{"compound": "CeCu2Si2", "space_group": "I4/mmm, No. 139", "method": "DFT (r2SCAN)", "volumetric mass density [g/cc]": 6.55, "atomization energy per atom [eV/atom]": 4.83, "density of states at the Fermi level [per eV per atom]": 0.42}
{"compound": "beta-strontium disilicide", "space_group": "I41/amd, No. 141", "method": "DFT-PBE", "cell volume per atom [A^3/atom]": 23.0, "observed": "volume 22.63 Å³/atom (diffraction)"}
{"compound": "CsF3V", "space_group": "P63/mmc, No. 194", "method": "r2SCAN+U+rVV10", "cell volume per atom [A^3/atom]": 17.7}
{"compound": "O6Sb2W", "space_group": "P21/c, No. 14", "method": "DFT-PBE", "net spin moment [Bohr magnetons per atom]": 0.00}
{"compound": "K5Ag2Se2Cl3", "space_group": "I4/mmm", "method": "rev-vdW-DF2", "volumetric mass density [g/cc]": 3.27, "decomposition energy (negative if stable) [meV per atom]": 24}
{"compound": "AgF4In", "space_group": "I41/amd, No. 141", "method": "DFT (r2SCAN)", "volumetric mass density [g/cc]": 6.31, "atomization energy per atom [eV/atom]": 3.65}
{"compound": "ordered GeSe0.5S1.5", "space_group": "P2221, No. 17", "method": "hybrid DFT (HSE06)", "calculated E_g^dir [eV]": 3.17}
{"compound": "H4Na2Pt", "space_group": "I4/mmm, No. 139", "method": "r2SCANh", "formation energy [eV/atom]": -0.48}
{"compound": "NaPd4S8", "space_group": "P-1", "system": "no spin", "method": "DFT (r2SCAN)", "cell volume per atom [A^3/atom]": 22.8}
{"compound": "Na2LiVO4", "space_group": "Fdd2", "method": "DFT (r2SCAN)", "calculated E_g^dir [eV]": 4.01}
{"compound": "FLa2N5Ta2", "space_group": "Cm, No. 8", "method": "r2SCANh", "net spin moment [Bohr magnetons per atom]": 0.00}
{"compound": "lutetium oxychloride", "space_group": "Pmmn, No. 59", "method": "optB86b-vdW", "calculated ΔE (lowest direct gap − fundamental gap, free-standing 1L) [eV]": 0.00, "ionisation energy of a free-standing layer [eV]": 8.20, "vacuum-level shift from one side of a freestanding layer to the other [eV]": 0.00, "calculated band gap increase from bulk to freestanding monolayer [eV]": 0.18, "areal magnetization of an isolated monolayer [μB per nm²]": 0}
{"compound": "OsReSiTi", "space_group": "F-43m, No. 216", "method": "DFT-PBE", "volumetric mass density [g/cc]": 13.44, "decomposition energy (negative if stable) [meV per atom]": 142, "atomization energy per atom [eV/atom]": 6.97, "density of states at the Fermi level [per eV per atom]": 0.44}
{"compound": "rock-salt cesium fluoride", "space_group": "Fm-3m, No. 225", "method": "DFT (r2SCAN)", "volumetric mass density [g/cc]": 4.64, "decomposition energy (negative if stable) [meV per atom]": -352, "atomization energy per atom [eV/atom]": 3.64, "observed": "density 4.64 g/cm³ (single crystal), cohesive energy 3.56 eV per atom"}
{"compound": "NaBeAs", "space_group": "P4/nmm", "method": "an optimally tuned hybrid (PBE-based)", "tuned short-range Hartree–Fock exchange fraction [%]": 28.4, "spatial spread of the Wannier orbital on which the hybrid functional is tuned [Å²]": 3.08}
{"compound": "KNbO2", "space_group": "Cm, No. 8", "method": "r2SCAN+rVV10", "net spin moment [Bohr magnetons per atom]": 0.00}